DFT results

HSE gives a 2D sheet of Bi2S3 (+1% biaxial strain in its plane) a calculated smallest direct gap of 2.203 eV.

HSE predicts that 2H-SnS2 [P-3m1, No. 164] has a calculated smallest direct gap of 2.465 eV. Measurements on SnS2 (P-3m1) find a smallest direct gap of 2.88 eV (CdI2 type, single crystal, forbidden direct transitions, optical absorption).

HSE predicts that orthorhombic TaVS5 [Pmn21, No. 31] has a calculated smallest direct gap of 1.609 eV.

GGA-PBEsol predicts that orthorhombic Ge2SbS2I3 [Cmcm, No. 63] has a calculated smallest direct gap of 0.672 eV.

HSE predicts that SnGeSi4 [P3m1] (+1.5% uniaxial strain along [1-100]) has a calculated smallest direct gap of 0.711 eV.

HSE06@PBE gives tetragonal Ga2S2Te [I41md, No. 109] (+3.6% biaxial strain in the (001) plane, other dimensions held) a calculated smallest direct gap of 2.967 eV.

GW (G0W0@LDA) predicts that K2AgCl3 [P-3m1] has a calculated smallest direct gap of 4.982 eV.

GLLB-SC predicts that GaAlSb2 [P3m1] has a calculated smallest direct gap of 0.814 eV.

HSE predicts that kesterite Cu2ZnGeSe4 (-4.5% biaxial strain in the (100) plane, other dimensions held) has a calculated smallest direct gap of 1.415 eV. When unstrained Cu2ZnGeSe4 (I-4) is measured, the band gap is 1.38 eV (powder, diffuse reflectance).

GGA-PBE gives HfZrTi2O8 [P2] a calculated smallest direct gap of 2.853 eV.

GGA-PBEsol predicts that orthorhombic ordered Na0.5Li0.5MgF3 [Amm2, No. 38] (+1% biaxial strain in the (100) plane) has a calculated smallest direct gap of 6.793 eV.

vdW-DF-C09 predicts that monoclinic ordered In0.125Al0.875P0.625As0.375 [Cm, No. 8] (on the lattice of InGa7P5As3) has a calculated smallest direct gap of 1.566 eV.

HSE06@PBE gives monoclinic ordered In0.5Ga1.5O3 [Cm, No. 8] (+1% biaxial strain in the (010) plane, other dimensions held) a calculated smallest direct gap of 3.367 eV. When In0.5Ga1.5O3 (alloy, monoclinic beta-Ga2O3 type (dominant), C2/m) is measured, the band gap is 4.55 eV (film).

r2SCAN+rVV10 gives tetragonal SnCdO2 [P4mm, No. 99] (on the lattice of SnZnO2) a calculated smallest direct gap of 1.215 eV.

PBE0 gives hafnon (HfSiO4) a calculated smallest direct gap of 8.351 eV.

DFT-LDA gives orthorhombic ordered Al0.375Ga0.625N [Pmm2, No. 25] a calculated smallest direct gap of 1.599 eV.

HSE06@PBE gives tetragonal ordered Sn0.5Si0.5O2 [I41md, No. 109] a calculated smallest direct gap of 3.984 eV.

GGA-PBE predicts that orthorhombic TiGe2O6 [C222, No. 21] has a calculated smallest direct gap of 3.970 eV.

r²SCAN predicts that monoclinic BaHg2Si2Se7 [Pc, No. 7] has a calculated smallest direct gap of 1.458 eV.

GGA-PBE gives a sheet of MoSeS a calculated smallest direct gap of 1.524 eV.

mBJ gives trigonal ordered SnS0.5Se1.5 [P3m1, No. 156] (-2.25% biaxial strain in the (0001) plane, other dimensions held) a calculated smallest direct gap of 1.364 eV.

TASK gives cubic TiSiO4 [F-43m, No. 216] (on the lattice of GeSiO4) a calculated smallest direct gap of 5.880 eV.

GW (G0W0@PBE) gives InAl5N6 [P3m1] (at 20 GPa) a calculated smallest direct gap of 2.919 eV.

GFN1-xTB (tight binding) gives WMo3S8 [Imm2] (+0.8% biaxial strain in the (010) plane) (remark: doubtful: it relaxed to a cell whose proportions differ from the given one's by over 8%) a calculated smallest direct gap of 1.158 eV.